First-principles data

VNbTaN₃ (P3m1, trigonal), +3% uniaxial deformation along [0001] / DFT-PBE (remark: doubtful) / electronic density of states near the Fermi level (within about 0.2 eV) 0.092 states/eV per atom
MnP-type iridium monosilicide (Pnma, orthorhombic), +2.25% shear deformation between [100] and [010] / DFT-PBE / mean nearest-neighbour distance 2.415 Å / shortest bond length from Ir to its first coordination sphere 2.415 Å / longest Ir–X distance (X = first-shell neighbor) 2.601 Å
BiAl₁₀InBa₁₀ (Pmm2, orthorhombic) / DFT-r2SCAN / a-axis lattice constant 6.073 Å / unit-cell parameter b 11.28 Å / lattice parameter c 10.55 Å / theoretical density 4.519 g/cc / mean nearest-neighbour distance 3.177 Å / shortest bond length from Bi to its first coordination sphere 3.530 Å
Sn₂K₂Si₂O₇ (P-3m1, trigonal) / DFT-PBE / volume per atom 16 A^3/atom
Ni (Im-3m) / DFT (LDA) / volume per atom 10 A^3/atom; vs measured: Ni (Fm-3m): volume 10.94 Å³/atom (293 K, diffraction)
GaInO₃ (Pnma, orthorhombic) / r2SCAN+rVV10 / volume per atom 10 A^3/atom; vs measured: GaInO3 (P63/mmc): volume 11.42 Å³/atom (diffraction)
MoSSe, 2D sheet, in-plane uniaxial ε = +2%, ⊥ shortest lattice translation, other dimensions kept constant / DFT-PBEsol / strain-induced change in total energy 4.277 meV per atom / σ2D (uniaxial, tensile positive) 2.425 N/m
Zr₂Hf₂C₃N (R3m, rhombohedral), +0.75% uniaxial deformation along [0001] / DFT-PBE / a-axis lattice constant 3.289 Å / lattice parameter c 32.45 Å / theoretical density 9.660 g/cc / mean nearest-neighbour distance 2.300 Å / shortest bond length from Zr to its first coordination sphere 2.287 Å / longest Zr–X distance (X = first-shell neighbor) 2.375 Å
HfZrS3Se (P3m1), +2% uniaxial strain along [0001], other dimensions held / PBE+D3(BJ) / harmonic mean of the directional hole effective masses 0.292 m_0 / strain-induced change in total energy 0.989 meV per atom / uniaxial normal stress (compression negative) 0.766 GPa
CrNbO4 (Cmmm) / MACE-MPA-0 (machine-learned potential) (remark: without LO-TO splitting) / maximum zone-center phonon frequency (no LO-TO splitting) 779 cm⁻¹
Mn₂SrAs₂ (P-3m1, trigonal), +1.6% (0001) biaxial strain / DFT-r2SCAN / calculated Eg 0.4 eV
TiAl₂SrO₆ (R32, rhombohedral), P = 3 GPa / DFT-PBEsol / calculated lowest direct band-gap energy E_dir 1.950 eV
ordered Ge₀.₅Si₀.₅O₂ (P-6m2, hexagonal), P = 2 GPa / DFT-r2SCAN (remark: doubtful) / harmonic mean of the directional hole effective masses 1.845 m_0
TaBiTe₂Se₂ (P3m1, trigonal) / DFT (LDA) / electronic density of states near the Fermi level (within about 0.2 eV) 0.737 states/eV per atom
trihafnium tetranitride (I-43d, cubic), +1.6% (001) biaxial strain / DFT-PBEsol / calculated Eg 1.8 eV; vs measured: unstrained Hf3N4 (cubic Th3P4 type, I-43d): band gap 1.8 eV (nearly direct; spectroscopy combined with theory, soft X-ray spectroscopy)
PbSi₇ (Amm2, orthorhombic) / DFT (LDA) / lowest optical phonon frequency at Γ (imaginary shown as negative) 48.59 cm⁻¹